Computed values

[r²SCAN+rVV10] ordered Cs1.5K0.5AuBi [Pm]: atomic volume = 40.6 Å³/atom
[r²SCAN+rVV10] BeKCsBr4 [P21/m]: atomic volume = 31.8 Å³/atom
[r²SCAN+U] MgVF6 [C2/m]: atomic volume = 13.0 Å³/atom
[r2SCAN] AlYSi [I41md]: atomic volume = 20.3 Å³/atom [experimental value: AlYSi (Cmcm): volume = 19.57 Å³/atom (diffraction)]